First-principles data

* Ni5 O11 Rb6 (No. 2): r2SCAN+U cell volume per atom 20.1 Å³/atom
* Cu2MgGeTe4 (I-42m): HSE06 cell volume per atom 28.6 Å³/atom
* O3 Sb2 (No. 45), no spin: r2SCAN cell volume per atom 17.4 Å³/atom [experiment: O3 Sb2 (Fd-3m): volume 17.17 Å³/atom (diffraction)]
* cesium rhenium oxide (CsReO4) (No. 62): r2SCAN cell volume per atom 20.6 Å³/atom
* ruthenium oxide (RuO2) (No. 136): r2SCAN cell volume per atom 10.5 Å³/atom [experiment: volume 10.46 Å³/atom (diffraction)]
* B4 Be3 Li1 N1 (No. 187): r2SCAN cell volume per atom 7.7 Å³/atom
* rubidium barium bismuth oxide (RbBa2Bi2O7) (No. 139): r2SCAN cell volume per atom 17.1 Å³/atom
* H2 O9 Se4 (No. 1): r2SCAN+rVV10 cell volume per atom 13.8 Å³/atom
* magnesium phosphide (MgP4) (No. 14): r2SCAN+rVV10 cell volume per atom 19.5 Å³/atom [experiment: volume 19.46 Å³/atom (diffraction)]
* copper aluminum oxide (CuAl2O4) (No. 141): r2SCAN+U cell volume per atom 9.3 Å³/atom [experiment: CuAl2O4 (Fd-3m): volume 9.33 Å³/atom (diffraction)]
* ScMn4Co8Ga3 (Pm-3m): r2SCAN cell volume per atom 12.0 Å³/atom
* C2 N4 Sr1 Zn1 (No. 68): r2SCANh cell volume per atom 12.8 Å³/atom
* barium bismuth nitride (Ba3BiN) (No. 166): r2SCAN+rVV10 cell volume per atom 33.6 Å³/atom
* zinc-blende ZnTe: r2SCAN cell volume per atom 28.6 Å³/atom [experiment: volume 28.22 Å³/atom (diffraction)]
* magnesium copper silver antimonide (Mg4CuAg3Sb4) (No. 9): r2SCAN cell volume per atom 21.7 Å³/atom
* Hf3Ti2SnB8 (P-6m2): r2SCAN cell volume per atom 10.9 Å³/atom
* Cs4ZnSb2 (R-3m): r2SCAN+rVV10 cell volume per atom 51.5 Å³/atom
* molybdenum ruthenium boride (MoRuB4) (No. 51): r2SCAN cell volume per atom 9.1 Å³/atom
* manganese cobalt boride (Mn13Co10B6) (No. 225): r2SCAN cell volume per atom 10.6 Å³/atom
* copper aluminum telluride (CuAlTe2) (No. 115): r2SCAN+rVV10 cell volume per atom 27.0 Å³/atom
* Ba1 Ge1 Hg1 S4 (No. 40): r2SCAN+rVV10 cell volume per atom 26.5 Å³/atom
* tin arsenide (Sn3As4) (No. 166): PBEsol cell volume per atom 23.4 Å³/atom
* indium oxide (In3O) (No. 164): r2SCAN cell volume per atom 21.1 Å³/atom
* InOBr (I4/m): r2SCAN+rVV10 cell volume per atom 20.5 Å³/atom